| crystal | space group | case | method | remark | result | lab value |
|---|---|---|---|---|---|---|
| trigonal BaSrCa₂O₂S₂ | P3m1, #156 | - | DFT (PBEsol) | - | min. optical phonon freq. at Γ (imag. as negative) 52.54 cm-1; average electronic part of the relative permittivity 4.055; isotropically averaged refractive index n(λ → ∞) 2.014; birefringence Δn (n_e − n_o) -0.007 | - |
| hexagonal LaIr₃Pt₂ | P6/mmm, #191 | - | DFT (r2SCAN) | - | min. optical phonon freq. at Γ (imag. as negative) 50.43 cm-1 | - |
| Rh3Ga | P63/mmc | - | DFT (PBEsol) | - | min. optical phonon freq. at Γ (imag. as negative) -41.99 cm-1 | - |
| hexagonal ZrCuAl | P-6m2, #187 | - | DFT (r2SCAN) | - | crystallographic density D_x 5.966 g/cm^3; cell length a 4.213 Å; ⟨d⟩ from the Al site to its 3 NNs 2.453 Å | - |
| monoclinic Ba₃SSe₂ | C2/c, #15 | - | hybrid DFT (HSE06) | - | calculated E_gap 2.85 eV | - |
| CdZn2S3 | P3m1 | +0.8% biaxial strain in the (11-20) plane | DFT (PBEsol) | - | strain component in the direction normal to (11-20) -0.688 % | - |
| triclinic CaWSeO₃ | P1, #1 | - | optB88-vdW | doubtful: the cell and its end members may not have kept one structure | excess enthalpy over a mechanical mixture of I41/a CaWO₄ and I41/a CaWSe₄ 122.4 meV/atom | - |
| rhombohedral Sb₂Se₂Te | R-3m, #166 | uniaxial strain ε = -3% along [11-20] | vdW-DF3-opt1 | - | average volume per atom 28.0 Å³ per atom | unstrained Sb2Se2Te (R3m): volume 28.79 Å³/atom (diffraction) |
| tetragonal AgSbAs₂ | I-42d, #122 | - | DFT (PBEsol) | - | min. optical phonon freq. at Γ (imag. as negative) 26.72 cm-1 | - |
| hexagonal ordered In₁.₅Al₀.₅O₃ | P-6m2, #187 | - | MACE-MPA-0 (machine-learned potential) | - | bulk modulus B_0 163 GPa | - |
| Ru3Zn | P-6m2 | +1% biaxial strain in the (10-10) plane | DFT (PBEsol) | without LO-TO splitting | maximum zone-center phonon frequency (no LO-TO splitting) 272 cm-1 | - |
| ScAlN2 | P2/m | - | DD-r²SCANH | - | calculated E_gap 2.00 eV | - |
| orthorhombic Fr₂Mn₂BrCl₅ | Amm2, #38 | uniaxial strain ε = +1.6% along [100] | RS-DDH | not the ground state | calculated E_gap 5.76 eV | - |
| rhombohedral Sb₄SSe₃Te₂ | R3m, #160 | - | DD-RSH-CAM+SOC | - | calculated E_gap 0.35 eV | - |
| orthorhombic Ti₂BC | Amm2, #38 | - | DFT (LDA) | doubtful: the cell and its end members may not have kept one structure | excess enthalpy over a mechanical mixture of Cmcm TiB and Cmcm TiC 104.2 meV/atom | - |
| CaPb2SnTe4 | P2/m | - | optPBE-vdW | - | Debye temperature (elastic) 189.9 K | - |